Simulation summary

compound & symmetry & case & theory & remark & volume [Å³ per atom] & experiment \\
\hline
CsRbO & F-43m & -0.5% biaxial strain in the (001) plane & r2SCAN meta-GGA & - & 28.1 & - \\
RhPtAl$_2$ & P4/mmm & - & DFT-LDA & - & 13.5 & - \\
InGaZnO$_4$ & R3m & - & PBEsol+U & - & 11.7 & - \\
tetragonal BaTiO3 & P4mm & +1.5% biaxial strain in the (001) plane & PET-MAD-S 1.6 (machine-learned potential) & - & 13.1 & unstrained BaTiO3 (P4mm): volume 12.86 Å³/atom (diffraction) \\
3C-Ag & - & P = 12 GPa & SCC-DFTB (tight binding) & - & 17.5 & Ag (Fm-3m) at ambient pressure: volume 16.87 Å³/atom (diffraction) \\
SiPt & I-4m2 & - & WC & - & 15.5 & SiPt (Pnma): volume 14.95 Å³/atom (diffraction) \\
TiRuNi$_2$Si$_8$ & Cmmm & - & DFT (PBEsol) & - & 14.1 & - \\
cubic PdSe$_2$ & - & initial structure: pyrite & rVV10 & - & 21.2 & PdSe2 (Pbca): volume 21.20 Å³/atom (diffraction) \\
wurtzite CdS & P63mc & +1.2% uniaxial strain along [0001] & PBE+D3 & - & 25.3 & unstrained CdS (P63mc): volume 25.12 Å³/atom (diffraction) \\
La$_2$RuAlO$_6$ & P4/mmm & P = 12 GPa & PET-OMAD-S (machine-learned potential) & - & 11.0 & - \\
TlScS2 & P63/mmc & -1% biaxial strain in the (0001) plane & DFT-LDA & - & 21.2 & - \\
TiMoC & I-4m2 & (001) biaxial strain, ε = -1% & PET-OMat-S (machine-learned potential) & - & 12.8 & - \\
ordered Si$_{0.5}$Ge$_{0.5}$ & P6$_3$/mmc & - & MACE-MPA-0 (machine-learned potential) & - & 18.4 & - \\
w-BN & P63mc & -0.8% biaxial strain in the (11-20) plane & vdW-DF-cx & - & 5.9 & unstrained BN (F-43m): volume 5.91 Å³/atom (diffraction) \\
Ti2CuAl & P4/mmm & +0.5% biaxial strain in the (001) plane & PET-OMAD-S (machine-learned potential) & - & 14.8 & - \\
WAl$_3$ & I4/mmm & - & PET-OMAD-S (machine-learned potential) & - & 14.9 & - \\
CrNi$_3$Tl$_2$Se$_4$ & P-4m2 & - & SevenNet-0 (machine-learned potential) & doubtful: it relaxed to a cell whose proportions differ from the given one's by over 8% & 20.5 & - \\
AuSbSe$_2$ & P3m1 & - & AM05 & - & 29.4 & - \\
wurtzite AlAs & P6$_3$mc & - & GFN1-xTB (tight binding) & - & 21.7 & AlAs (F-43m): volume 22.67 Å³/atom (diffraction) \\
ordered Sn$_{0.4375}$Si$_{0.5625}$ & R3m & - & SevenNet-l3i5 (machine-learned potential) & - & 26.8 & - \\
InGa$_2$N$_3$ & Cmc2$_1$ & - & PET-MAD-S 1.6 (machine-learned potential) & - & 12.6 & - \\
LiFePO$_4$ & I-4 & without spin polarization & DFT (PBE) & - & 12.1 & LiFePO4 (Pnma): volume 10.40 Å³/atom (293 K, diffraction) \\
ordered GeS$_{0.5}$Te$_{0.5}$ & Cm & (001) biaxial strain, ε = +1% & DFT (PBEsol) & - & 23.0 & - \\
Ta2Si & I4/mcm & +3% biaxial strain in the (100) plane & DFT (PBEsol) & - & 16.4 & - \\